Calculated properties

CaGa$_2$ZrO$_6$ (R32)
functional: GGA-PBE
calculated smallest direct gap: 3.526 eV

Mg$_2$Sn$_2$S$_3$Se (Cm)
functional: SevenNet-l3i5 (machine-learned potential)
shear modulus (Hill average): 18.82 GPa
Young's modulus (Hill average): 47.26 GPa
Poisson's ratio (Hill average): 0.255
longitudinal speed of sound in a polycrystal: 3.684 km/s
transverse speed of sound in a polycrystal: 2.112 km/s
elastic Debye temperature: 246.8 K

Sn$_2$PbSi (P-4m2), on the lattice of Sn2GeSi
functional: r2SCAN meta-GGA
remark: without LO-TO splitting
highest zone-center phonon frequency: 376 cm-1

HfSn$_2$S$_5$Se, 2D sheet, +2.4% biaxial strain in its plane
functional: GGA-PBEsol
mean distance to the nearest neighbour: 2.574 Å
height between the outermost atoms: 3.010 Å
shortest distance from Sn to its first shell of neighbours: 2.573 Å
longest distance from Sn to its first shell of neighbours: 2.681 Å

orthorhombic zinc silicon nitride, +1.5% uniaxial strain along [010]
functional: GGA-PBE
lattice constant a: 5.258 Å
lattice constant b: 6.405 Å
lattice constant c: 5.059 Å
density: 4.737 g/cm³
mean distance to the nearest neighbour: 1.834 Å
shortest distance from Si to its first shell of neighbours: 1.753 Å
experimental value: ZnSiN2 (Pna21): a = 5.246, b = 6.28, c = 5.022 Å (powder XRD, on the paper's own axes)

Sc$_2$GaAlO$_6$ (R3), -1.5% biaxial strain in the (0001) plane
functional: GGA-PBEsol
lattice constant a: 5.027 Å
lattice constant c: 13.91 Å
density: 4.625 g/cm³
mean distance to the nearest neighbour: 1.930 Å
shortest distance from Al to its first shell of neighbours: 1.882 Å
longest distance from Al to its first shell of neighbours: 1.963 Å

ZrAgTeSe (R3m)
functional: PET-OMAD-S (machine-learned potential)
lowest optical phonon at the zone centre (negative if imaginary): 35.38 cm⁻¹

gallium mononitride, -0.5% biaxial strain in the (0001) plane
functional: Stillinger-Weber (force field)
energy relative to the unstrained cell: 0.733 meV/atom
mean in-plane stress, positive in tension: -2.061 GPa

Cd$_3$ZnSeTe$_3$ (R3m)
functional: r2SCAN meta-GGA
calculated band gap: 0.9 eV

NaNiV2O7 (P2/c)
functional: PBE+U
volume: 12 Å³/atom

AlGaB2N4 (Amm2), -2% uniaxial strain along [001]
functional: MACE-MPA-0 (machine-learned potential)
energy relative to the unstrained cell: 2.638 meV/atom
uniaxial stress, positive in tension: -5.018 GPa

GaAlN2 (P4/mmm), +0.8% biaxial strain in the (001) plane
functional: SCAN
energy relative to the unstrained cell: 1.542 meV/atom
mean in-plane stress, positive in tension: 3.714 GPa

Mn$_4$Cd$_9$In (Cmcm)
functional: GGA-PBE
net magnetic moment: 0.0 μB/atom

TiVO$_4$ (Cmmm)
functional: GGA-PBE
volume: 10 Å³/atom

NiNbS4 (P-6m2), +1.2% biaxial strain in the (0001) plane
functional: r2SCAN+rVV10
volume: 19 Å³/atom

silicon(IV) oxide (C2/c), +3% uniaxial strain along [001], other dimensions held
functional: GGA-PBE
mean electron effective mass: 0.56 m_e
experimental value: SiO2 (amorphous): electron mass = 0.5 m_e (film, tunnelling effective mass, thermally grown thin oxide, Fowler-Nordheim tunnelling)